Calculated properties

| Formula | Space group | Case | Theory | Remark | Result | experiment |
|---|---|---|---|---|---|---|
| orthorhombic TaWMo(100) slab | Fmm2 | film 6.4 angstroms in thickness | PET-OMAD-S (machine-learned potential) | - | E_surf 3.7 J/m^2 | - |
| trigonal CdZnSSe(11-20) slab | P3m1 | film 6.2 angstroms in thickness | PW91 | - | ionization potential (IP) 6.1 eV | - |
| monoclinic TiVSe₂Te₂ | Pm | two-dimensional crystal, 1L nanosheet | PBE+D3(BJ) | - | formation energy from the elements -0.6 eV atom⁻¹ | - |
| cubic PbSiO₃ | Pm-3m | neutral Si_{Pb}, 40-atom supercell | HSE06@PBE | - | theoretical width of the largest electronic gap close to EF 2.809 eV; theoretical gap between the highest occupied and lowest unoccupied levels 2.809 eV | - |
| SnBiSbTe4 | R3m | neutral Te interstitial, 28-atom cell | HSE06 | - | theoretical width of the largest electronic gap close to EF 0.262 eV; theoretical gap between the highest occupied and lowest unoccupied levels 0.262 eV | - |
| orthorhombic Ga₂Al₃AsSb₄(100) slab | Imm2 | film 4.3 angstroms in thickness | PBE | - | mean nearest-neighbour distance 2.589 Å; geometric slab thickness excluding atomic radii 3.419 Å; shortest interatomic distance 2.421 Å | - |
| beta-Ge3N4 | P63/m | (0001) surface, 4.7 Å film | PBE | - | theoretical electronic band gap 0.4 eV | - |
| hexagonal AlVC₂ | P6₃mc | - | PBEsol | - | B0 166 GPa | - |
| C15 CaAl2 | Fd-3m | neutral Al vacancy, 24-atom cell, Ca-rich | LAK | doubtful: it includes the strain energy of another functional's geometry | ΔEf 1.0 eV | - |
| Pd8SnPb3Ge4 | Cm | - | PET-OMAD-S (machine-learned potential) | - | B0 112 GPa | - |
| FeCoB | Ima2 | C substituting for B, 25% C | RPBE | - | N(E) within ~0.4 eV of EF 0.801 states/eV per atom; degree of spin polarisation around EF -36.69 %; net spin magnetic moment per cell 11.8 Bohr magnetons; largest local magnetic moment (spin contribution) 2.002 Bohr magnetons | - |
| PdSe2 | Pa-3 | (001) surface, 12.4 Å film | PET-OMat-S (machine-learned potential) | - | E_surf 0.2 J/m^2 | - |
| fct FePt(110) slab | - | film 5.7 angstroms in thickness | PBEsol | - | workfunction 5.1 eV | - |
| rock-salt NaI(110) slab | - | film 6.8 angstroms in thickness | vdW-DF-cx | - | electron affinity 2.6 eV | NaI (Fm-3m): electron affinity 1.5 eV |
| cubic ZnS | - | - | rev-vdW-DF2 | - | theoretical electronic band gap 2.0 eV | band gap 3.54 eV (sphalerite, 298 K) |
| WS2 | P63/mmc | sheet, 2 layers | LDA | - | electron affinity 4.3 eV | WS2 (R3m): electron affinity 3.62 eV (film, 1 layer, inverse photoemission with UPS) |
| C49 TiSi2 | Cmcm | (100) surface, 3.5 Å film | RPBE | - | N(E) within ~0.2 eV of EF 1.177 states/eV per atom | - |
| Ti3GaAl2 | P2/m | - | PBE | - | length of lattice vector a 4.920 Å; length of lattice vector b 2.824 Å; cell length c 6.929 Å; mass per unit volume 4.611 g/cm^3; mean nearest-neighbour distance 2.805 Å; β angle of the conventional unit cell 90.61 ° | - |
| cubic Ta₂NbIr(110) slab | Fm-3m | film 6.8 angstroms in thickness | r2SCAN | - | N(E) within ~0.2 eV of EF 0.884 states/eV per atom | - |
| CsPbI3 | P4/mbm | - | PBE | - | theoretical electronic band gap 1.6 eV | - |
| tetragonal Mg₂SnSiN₄ | I-4 | neutral Si_{Mg} (site 1 of 2), relative to the pure elements, supercell of 32 atoms | r2SCAN | doubtful: it includes the strain energy of another functional's geometry | ΔEf 4.9 eV | - |
| hexagonal Pt₆GeGa₂ | P-6 | - | r2SCAN | - | volume 15 Å3/atom | - |
| Zr4C3N | R-3m | S substituting for N, 1 in 4 | PW91 | - | N(E) within ~0.4 eV of EF 0.194 states/eV per atom | - |
| γ-TiCu | P4/nmm | (001) surface, 17.8 Å film | PBEsol | - | N(E) within ~0.2 eV of EF 0.969 states/eV per atom | - |
| orthorhombic Sc₅Al₂InN₈ | Cmm2 | - | B3LYP | doubtful: it includes the strain energy of another functional's geometry | E_mix (ref. Sc₅Al₃N₈ and Sc₅In₃N₈, both Cmm2) 35.39 meV per atom | - |
| hexagonal LiAg₃ | P6₃/mmc | Zn_{Li}, 16.7% Zn doping, +3% biaxial strain in the (0001) plane | PBEsol | doubtful | N(E) within ~0.4 eV of EF 0.251 states/eV per atom | - |
| orthorhombic ZrCoH₃(100) slab | Cmcm | film 5.3 angstroms in thickness | PBE | - | total magnetic moment per atom 0.1 μB/atom | - |
| hexagonal CsMgCl₃(10-10) slab | P6₃/mmc | film 12.5 angstroms in thickness | PBE0@PBE | - | electron affinity 0.5 eV | - |
| rhombohedral Y₂ScAlN₄ | R-3m | O_{N} (next to 3 Al and 3 Y), 1 out of 16 | PBE | doubtful: it includes the strain energy of another functional's geometry | substitutional energy -2.8 eV | - |
| monoclinic RhPd₂ | C2/m | - | PBE | - | N(E) within ~0.2 eV of EF 2.052 states/eV per atom | - |
| trigonal HgS | P3₂21 | Bi_{S}, 1 out of 12 | PBE | doubtful | net spin magnetic moment per cell 1 Bohr magnetons; largest local magnetic moment (spin contribution) 0.235 Bohr magnetons | - |
| diamond cubic Si | - | - | PET-MAD-S 1.6 (machine-learned potential) | - | volume 20 Å3/atom | volume 20.02 Å³/atom (298 K, diffraction) |